{"formula": "rutile-type silicon(IV) oxide", "xc": "DFT (r2SCAN)", "static dielectric constant": 10.6, "expt.": "SiO2 (phase not stated): static permittivity = 3.9"}
{"formula": "zircon-type ScPO4", "sg": "I41/amd", "case": "-0.75% uniaxial strain along [110]", "xc": "DFT-PBEsol", "static dielectric constant": 11.4}
{"formula": "NaLiTa2O6", "sg": "R3", "xc": "DFT-PBE", "static dielectric constant": 49.8}
{"formula": "KAg2TaS4", "sg": "I-42m, no. 121", "xc": "DFT-PBE", "remark": "doubtful", "static dielectric constant": 12.0}
{"formula": "burnt lime", "case": "under biaxial strain of +3% in the (001) plane, other dimensions fixed", "xc": "PBEsol+D4", "static dielectric constant": 19.7, "expt.": "unstrained CaO (Fm-3m): static permittivity = 11.8 (283 K, at 2 MHz)"}
{"formula": "NaH", "sg": "Fm-3m", "case": "+1.2% uniaxial strain along [001]", "xc": "PBE+D3(BJ)", "static dielectric constant": 8.9}
{"formula": "BP", "sg": "P63mc", "case": "at 10 GPa", "xc": "DFT (LDA)", "static dielectric constant": 9.4, "expt.": "BP (F-43m) at ambient pressure: static permittivity = 11"}
{"formula": "magnesium silicon arsenide", "sg": "Pna2_1, no. 33", "xc": "DFT-PBEsol", "static dielectric constant": 12.4}